SiGe (space group No. 51) | PET-OMat-S (machine-learned potential) | atomic volume 21.9 Å3/atom
Lu₂SSe₂ (space group No. 12), Immm ordered phase | SevenNet-l3i5 (machine-learned potential) | atomic volume 26.3 Å3/atom
ZrRuSi (space group P-62m) | TM | atomic volume 15.7 Å3/atom; vs expt.: volume = 15.78 Å³/atom (diffraction)
NpIn₃ (space group No. 221) | HSE06 hybrid DFT | atomic volume 24.8 Å3/atom
MoGe₂ (molybdenum digermanide) (space group No. 180) | r2SCAN0 | atomic volume 14.6 Å3/atom; vs expt.: MoGe2 (Pnma): volume = 15.65 Å³/atom (diffraction)
Ga₄AlP₃Sb₂ (space group No. 44) | DFT (PBEsol) | atomic volume 23.3 Å3/atom
AlGaP₂Te₄Se₄ (space group No. 1), uniaxial [100] strain of +1% | HSE06 hybrid DFT | atomic volume 31.0 Å3/atom
wurtzite CdTe (space group P63mc) | DFT-LDA | atomic volume 32.6 Å3/atom; vs expt.: CdTe (F-43m): volume = 34.01 Å³/atom (diffraction)
Pb4MnSe2Te3 (space group I4mm) | DFT (PBEsol) (remark: not the ground state) | atomic volume 29.6 Å3/atom
Ta₃Zr₂Fe₂ (space group No. 12), -1.2% (001) biaxial strain | r2SCAN meta-GGA | atomic volume 17.2 Å3/atom
Sc₄In₃N₇ (space group No. 139), I4/mmm ordering, 57% unlike pairs | r2SCAN meta-GGA | atomic volume 12.0 Å3/atom
pyrite-type lead dioxide | DFT-LDA | atomic volume 13.0 Å3/atom; vs expt.: PbO2 (P42/mnm): volume = 13.88 Å³/atom (diffraction)
SnSi7C8 (space group R3m) | DFT (PBEsol) | atomic volume 11.0 Å3/atom
Zr₂Nb₂Cr₆CoNi (space group No. 10) | DFT (PBEsol) | atomic volume 13.7 Å3/atom
Fe₃Ni₅ (space group No. 65) | DFT (PBEsol) | atomic volume 10.7 Å3/atom
rock-salt tantalum carbide | MS1 | atomic volume 11.0 Å3/atom; vs expt.: volume = 11.04 Å³/atom (diffraction)